When potassium metaborate in R-3c is calculated with r²SCAN+rVV10, the calculated Eg^dir is 4.84 eV.
When chalcopyrite CuBSe2 in I-42d is calculated with HSEsol, the calculated Eg^dir is 2.26 eV, the calculated density is 5.84 g/cc and the signed distance to the hull of all other phases (positive above) is -30 meV/atom.
When SnZn2GeSb4 in I-4 is calculated with HSEsol, the calculated Eg^dir is 0.57 eV, the calculated density is 5.76 g/cc and the signed distance to the hull of all other phases (positive above) is 14 meV/atom.
We ran HSE on MoMg3O6 in R3 and found that its calculated Eg^dir is 4.02 eV.
When HfSe2S in P21/m is calculated with HSE, the calculated Eg^dir is 1.47 eV.
When orthorhombic zinc silicon nitride is calculated with HSE, the calculated Eg^dir is 5.16 eV.
When SiAs4Te7 in P-3m1 is calculated with HSE, the calculated Eg^dir is 0.38 eV.
When VTiScO4 in P41 is calculated with r²SCAN+U, the calculated Eg^dir is 1.51 eV.
We ran HSE06+D3 on Pb2SeI2 in R-3m and found that its calculated Eg^dir is 1.76 eV, its calculated electronic band gap Eg with SOC included is 1.04 eV, its calculated density is 7.12 g/cc and its signed distance to the hull of all other phases (positive above) is 9 meV/atom.
In experiments on LiBr (NaCl structure, Fm-3m), the band gap is 7.95 eV. We ran HSE on wurtzite lithium bromide in P63mc and found that its calculated Eg^dir is 6.21 eV.
We ran HSE on Ga3ScN4 in Cm and found that its calculated Eg^dir is 3.44 eV.
When SnCu2Se2S in Cc is calculated with HSE, the calculated Eg^dir is 0.34 eV.
When In2Ba3O6 in I4/mmm is calculated with r²SCANh, the calculated Eg^dir is 2.73 eV, the calculated density is 6.45 g/cc and the signed distance to the hull of all other phases (positive above) is -16 meV/atom.
When SnMgP2 in I-42d is calculated with HSE, the calculated Eg^dir is 2.15 eV.
We ran HSE on Be2CaP2 in P-3m1 and found that its calculated Eg^dir is 2.18 eV.
We ran HSE on MnBa2Te3 in Pnma and found that its calculated Eg^dir is 2.06 eV and its calculated electronic band gap Eg with SOC included is 1.89 eV.
We ran HSE06+D3 on Al2SbP in I-42d and found that its calculated Eg^dir is 1.74 eV, its calculated electronic band gap Eg with SOC included is 1.64 eV, its calculated density is 3.64 g/cc and its signed distance to the hull of all other phases (positive above) is 32 meV/atom.
When hafnium fluoride in C2/c is calculated with HSE, the calculated Eg^dir is 7.90 eV.
When CoGa2S4 in I-4 is calculated with HSE, the calculated Eg^dir is 3.21 eV.
In the lab, Na2GeSe3 (P21/c) shows a band gap of 2.6 eV (absorption edge in optical transmission). In the lab, Na2GeSe3 (monoclinic, second modification) shows a density of 3.72 g/cm³ (X-ray density). When Na2GeSe3 in P21/c is calculated with HSE, the calculated Eg^dir is 2.66 eV, the calculated density is 3.59 g/cc and the signed distance to the hull of all other phases (positive above) is -6 meV/atom.
When Sn2Bi2S5 in P-3m1 is calculated with HSE, the calculated Eg^dir is 0.80 eV.
When Cu3TaS4 (P-43m) is measured, the band gap is 2.75 eV (powder, optical measurement). When sulvanite-type copper tantalum sulfide in P-43m is calculated with HSE, the calculated Eg^dir is 3.48 eV, the calculated electronic band gap Eg with SOC included is 2.93 eV, the calculated density is 4.78 g/cc and the signed distance to the hull of all other phases (positive above) is -88 meV/atom.
When PbCaTe2 in P4/mmm is calculated with HSE, the calculated Eg^dir is 1.43 eV.
In the lab, SnS2 (P-3m1) shows a smallest direct gap of 2.88 eV (CdI2 type (C6), direct transition, optical absorption), a band gap of 2.1 eV (berndtite) and a density of 4.5 g/cm³ (288 to 298 K). We ran HSE06+D3 on 2H-SnS2 in P-3m1 and found that its calculated Eg^dir is 2.84 eV, its calculated electronic band gap Eg with SOC included is 2.19 eV, its calculated density is 4.65 g/cc and its signed distance to the hull of all other phases (positive above) is -81 meV/atom.